First-principles data

Within DFT-r2SCAN, Ti3VCo4 [P4/mmm] is found to have a cell volume per atom of 13.0 Å3/atom. Ga2Ir3Ta [P4/mmm] was studied in DFT-r2SCAN, where its cell volume per atom equals 14.4 Å3/atom. Within DFT-r2SCAN, N2SbSnZr4 [P-6m2] is found to have a cell volume per atom of 17.4 Å3/atom. Within DFT-r2SCAN, CrCuInS4 [Imma] is found to have a cell volume per atom of 19.0 Å3/atom. Within DFT-r2SCAN, Mg2O6ScTa [R3] is found to have a cell volume per atom of 11.0 Å3/atom. Within DFT-r2SCAN, NiPZn [F-43m] is found to have a cell volume per atom of 13.4 Å3/atom. Within DFT-r2SCAN, Zn4Zr3 [I4/mmm] is found to have a cell volume per atom of 17.8 Å3/atom. CsSi(P2O7)F [P21] was studied in DFT-r2SCAN, where its cell volume per atom equals 14.6 Å3/atom. Experimentally, it has a volume of 14.29 Å³/atom (200 K, diffraction).